Computed values

crystal	space group	system	functional	remark	result	lab value
AgH3NBr (010) surface	P2_1/m	5.9 Å thin film	HISS	-	EA 2.02 eV	-
HfTaNb	P3m1	-	DFT-PBEsol	-	volume per atom 18.7 Å3/atom	-
BaAgCuSb2 (100) surface	P4/nmm	9.4 Å thin film	optB88-vdW	doubtful: it includes the strain energy of another functional's geometry	surface energy σ 0.67 J/m2	-
HfTa2Nb3N6	P-6m2	C at the N position (next to 6 Nb), 1-in-24 replacement	hybrid DFT (HSE06)	-	energy of substitution 1.09 eV	-
Zr2TiCu (110) surface	P4/mmm	8.7 Å thin film	MS-PBEl	-	density of electronic states g(E) within roughly 0.2 eV on either side of the Fermi level 1.266 states/eV per atom	-
NaYCoWO6	P2_1	-	r2SCAN+rVV10	-	theoretical width of the largest electronic gap close to EF 1.088 eV; theoretical electronic gap between occupied and empty levels 1.088 eV	-
InVO4-V (001) surface	-	9.8 Å thin film	N12	-	EA 5.08 eV	-
ZrTiSn2Se8	P3m1	neutral Sn vacancy (site 2 of 2), 48-atom cell	r2SCAN+D3(BJ)-ATM	doubtful: the moment doesn't fit the electron count, so bands are partly filled on this k-mesh	net spin magnetic moment per cell 3.779 μB; maximum site-projected spin moment 0.477 μB	-
Na2FeSe2	Ibam	neutral Fe interstitial, 30-atom cell	DFT-PBEsol	not the ground state	net spin magnetic moment per cell 26 μB; maximum site-projected spin moment 3.192 μB	-
Ga3AlP2Sb2	Cmm2	neutral vacant Ga site (site 1 of 2), 32 atoms per supercell	DFT (r2SCAN)	-	average outward movement of the atoms coordinating the defect site -0.221 Å; largest host-atom relaxation distance 0.492 Å	-
Fe4Pt3Ni	P4/mmm	(110) surface, 5.6 Å film	DFT (r2SCAN)	-	surface energy σ 2.29 J/m2	-
Ti2Al (001) surface	Pnma	12.6 Å thin film	DFT-PBEsol	-	density of electronic states g(E) within roughly 0.2 eV on either side of the Fermi level 0.927 states/eV per atom	-
glaserite-type K3YbV2O8	-	-	DFT-PBEsol	-	cell length a 5.872 Å; lattice parameter c 7.520 Å	a = 5.845, c = 7.569 Å (single crystal, 293 K, single-crystal X-ray diffraction)
In3TeSeS	P3m1	neutral Se vacancy (site 2 of 2), 36-atom cell	HSEsol	-	theoretical width of the largest electronic gap close to EF 0.762 eV; theoretical electronic gap between occupied and empty levels 0.762 eV	-
Cs2ScAgF6	Fm-3m	-	hybrid DFT (HSE06)	-	theoretical band gap 5.68 eV	-
Cu3In7	Im-3m	neutral vacant Cu site, supercell of 40 atoms, under copper-rich conditions	hybrid DFT (HSE06)	doubtful: it includes the strain energy of another functional's geometry	energy of formation 0.10 eV	-
AlB2PAs2 (100) surface	Imm2	3.5 Å thin film	HSE12s	-	ionisation energy 6.08 eV	-
Ti6C2N	P42/mnm	(100) surface, 7.4 Å film	DFT-PBEsol	-	work function Φ 2.99 eV	-
CaPbTi2O6	Amm2	neutral O interstitial, 40-atom cell, from the pure elements	DFT-PBEsol	-	energy of formation 0.91 eV	-
Chevrel phase CaMo6Se8	-	-	BLYP	-	density of electronic states g(E) within roughly 0.4 eV on either side of the Fermi level 0.417 states/eV per atom	-
V2MoWO10	P-4	-	hybrid DFT (HSE06)	-	theoretical band gap 2.12 eV	-
Fe2B	I4/mcm	Ga at the B position, dopant: Ga, 25%	BEEF-vdW	-	density of electronic states g(E) within roughly 0.4 eV on either side of the Fermi level 0.705 states/eV per atom; electron spin polarization in an energy window around EF -41.28 %; net spin magnetic moment per cell 17.14 μB; maximum site-projected spin moment 2.223 μB	-
Hf3PtS8	P2/m	freestanding sheet, 1-layer	HSE06+D3(BJ)	-	theoretical direct band gap 2.126 eV; hole conductivity effective mass (directional harmonic mean) 0.388 m_0	-
In5As2Sb3 (010) surface	Cm	6.7 Å thin film	EV93	-	ionisation energy 4.42 eV	-